orthorhombic Sr₃Ti₂O₆ [No. 44] was studied in r2SCAN, where its mean atomic volume equals 14.0 Å³/atom.

Within r2SCAN, trigonal GdAu₃O₆ [No. 164] is found to have a mean atomic volume of 14.4 Å³/atom.

rhombohedral arsenic(III) selenide (As₂Se₃) [No. 166] was studied in r²SCAN+rVV10, where its shear modulus equals 26 GPa and its modulus of elasticity equals 64 GPa. Measurements on As2Se3 (amorphous) find a shear modulus of 6.87 GPa (glass, listed for glass transition range) and a Young's modulus of 17.39 GPa.

Within HSE06, monoclinic magnesium nitride (Mg₃N₂) [No. 12] is found to have a computed band gap Eg of 1.77 eV. Experimentally, Mg3N2 (Ia-3) has a band gap of 2.8 eV.

Within r²SCAN+rVV10, triclinic Bi₂O₂(TeO₃) [No. 1] is found to have a shear modulus of 30 GPa and a modulus of elasticity of 75 GPa.

Within r²SCAN+rVV10, orthorhombic tin(II) sulfide (SnS) [No. 29] is found to have a ΔEf of -0.47 eV per atom. Experiment gives SnS (Pnma) a formation enthalpy of -100 kJ/mol, or -0.518 eV/atom (298 K).

trigonal ordered Mg₀.₅Zn₀.₅S (101̄0) [No. 156] was studied in r2SCAN, where its surface energy equals 0.54 J/m^2.

Within r²SCAN, for the best-conducting or the mean polarisation, 4Hb-tantalum(IV) sulfide [No. 194] (remark: above a zero of ε1 at 1.46 eV that is too damped to count) is found to have a ħω_p of the lowest plasmon (most conductive polarisation or polarisation average) of 21.85 eV.

Within r2SCAN, rhombohedral ScGaO₃ [No. 161] is found to have a mean atomic volume of 10.6 Å³/atom.

trigonal MgIn₂Se₃ [No. 156] was studied in r2SCAN, where its mass density equals 4.62 g/cc and its cohesive energy equals 3.20 eV per atom.

orthorhombic PdPtSe₂ [No. 47] was studied in r2SCAN, where its bulk modulus B equals 101 GPa.

Within r2SCAN, hexagonal ZrBe₂ [No. 191] is found to have a bulk modulus B of 123 GPa.

Within r2SCAN, BaMgPt2O6 [C2/m] is found to have a ΔEf of -1.69 eV per atom.

orthorhombic Ti₂Cu₂B₃ [No. 63] was studied in r2SCAN, where its mass density equals 6.07 g/cc, its E_hull (compound itself excluded from the hull) equals 32 meV atom⁻¹, its cohesive energy equals 5.82 eV per atom and its density of states at the Fermi level equals 0.26 per eV per atom.

orthorhombic LiGaAlAsTe₂ [No. 36] was studied in r²SCAN+rVV10, where its shear modulus equals 17 GPa and its modulus of elasticity equals 44 GPa.

kesterite-type copper zinc silicon selenide (temperature: 300) was studied in Boltzmann equation in r²SCAN, where its lattice thermal conductivity (κxx + κyy + κzz)/3 at 300 K in r2SCAN equals 4.8 W/m-K, its r2SCAN BTE phonon thermal conductivity κph in the direction of poorest heat conduction at 300 K equals 4.75 W/m-K, its ratio of largest to smallest principal lattice thermal conductivity at 300 K from the phonon Boltzmann equation at the r²SCAN level equals 1.01, its mean relative phonon linewidth at 300 K (BTE, r2SCAN) equals 2.29 % and its off-diagonal share of the lattice thermal conductivity at 300 K from r2SCAN Boltzmann transport equals 2.52 %.